Simulation summary

Compound  Symmetry  System  expt.  Theory  Remark  Calculated smallest direct gap [eV]
ordered In$_{0.5}$Ga$_{0.5}$Se  #6  -  -  HSE06@PBE  -  1.091
tetragonal TiBaO$_{3}$  #99  +0.5% isotropic strain within the (001) plane  unstrained TiBaO3 (tetragonal, P4mm): smallest direct gap 3.05 eV (single crystal, 298 K, from k^2 extrapolation, optical absorption edge)  HSE06  -  3.510
InLiO$_{2}$  #33  at a pressure of 4 GPa  -  PBE0@PBE  -  3.790
CuAu-ordered GaP$_{0.5}$As$_{0.5}$  -  -0.5% isotropic strain within the (001) plane  GaP0.5As0.5 (alloy, F-43m): smallest direct gap 2.04 eV (polycrystal, 1e+17 carriers per cm³, 300 K, electroreflectance)  HSE06@PBE  -  1.621
Li$_{2}$KBN$_{2}$  #139  +1.5% isotropic strain within the (110) plane  -  GW (G0W0@PBE)  -  5.700
Ge$_{2}$BiSbTeSe$_{4}$  #8  -3.6% (100) biaxial strain, out-of-plane dimension fixed  -  PBE  doubtful: the gap is so narrow that the bands may be crossed or inverted  0.226
ordered CdS$_{0.8}$Se$_{0.2}$  #44  -  -  PBEsol  -  0.806
matlockite-type BaFCl  P4/nmm  -  -  PBE0@PBE  -  7.658
rocksalt NaBr  #225  at a pressure of 6 GPa  NaBr (Fm-3m) at ambient pressure: band gap 7.1 eV  LDA  -  4.251
Ti$_{3}$ZrSr$_{4}$O$_{12}$  #47  -  -  PW91  -  2.193
trigonal Se  P3221  +1.6% biaxial strain in the (10-10) plane  unstrained Se (P3221): smallest direct gap 1.95 eV (at an unstated temperature)  HSE06  -  0.970
BAlN$_{2}$  #115  -1.5% (001) biaxial strain, out-of-plane dimension fixed  -  LDA  -  3.058
GeSi2N4  Pm  +1% uniaxial strain along [010]  -  LDA  -  3.871
HgCdSeTe  #156  uniaxial strain ∥ [0001]: -1.5%, transverse dimensions constant  -  HSE06  -  0.312
InP  -  -  band gap 1.3 eV (p-type)  r2SCAN  -  1.038
MgSnO$_{2}$  #129  -  -  LDA  -  1.552
zincblende AgBr  -  -  AgBr (phase not stated): smallest direct gap 4.44 eV (4.2 K, exciton peak plus binding energy, optical absorption)  PBE  -  1.126
Sc3GaAl2N6  Amm2  -  -  HSE06  -  2.834
GaN  -  -  band gap 3.4 eV (bulk)  PBEsol  -  1.774
PtSr$_{4}$O$_{6}$  #167  uniaxial strain ε = -1% along [1$\bar{1}$00]  -  PBEsol  -  2.184
LaAgCs$_{2}$Cl$_{6}$  #225  -  -  PBE0@PBE  -  6.709
beta-Si$_{3}$N$_{4}$  -  uniaxial strain ε = +1.5% along [0001]  unstrained Si3N4 (cubic spinel, Fd-3m): band gap 4.8 eV (powder, soft X-ray absorption and emission spectroscopy)  HSE06@PBE  -  5.806
ordered GaP$_{0.8}$As$_{0.2}$  #44  -  GaP0.8As0.2 (alloy, F-43m): smallest direct gap 2.44 eV (polycrystal, 1e+17 carriers per cm³, 300 K, electroreflectance)  MS2  -  1.786
ordered Si$_{0.5}$Ge$_{2.5}$N$_{4}$  #6  -0.8% isotropic strain within the (001) plane  -  PBEsol  -  2.439
GeO  #36  -  -  GW (G0W0@PBE)  -  2.927
GaS  #186  applied [1$\bar{1}$00]–[11$\bar{2}$0] shear of +2.25%  unstrained GaS (hexagonal, P63/mmc): smallest direct gap 3.05 eV  r2SCAN+rVV10  -  2.093
ZrSeTe  -  sheet  -  HSE06  -  1.389
HfZr$_{2}$O$_{6}$  #139  at a pressure of 6 GPa  -  HSE06  -  5.373
SnBr$_{4}$  #14  applied [010]–[001] shear of +0.75%  -  LDA  -  2.314
alpha-alane (AlH$_{3}$)  -  uniaxial strain ε = +1% along [0001]  unstrained AlH3 (R-3c): optical gap 3.72 eV (powder, UV-vis diffuse reflectance absorption edge)  PBE  -  2.182
Ta$_{3}$N$_{5}$  #44  +3% isotropic strain within the (001) plane  -  PBEsol  -  1.153
AuLi2AsS4  P-42m  -  -  PBEsol  -  0.580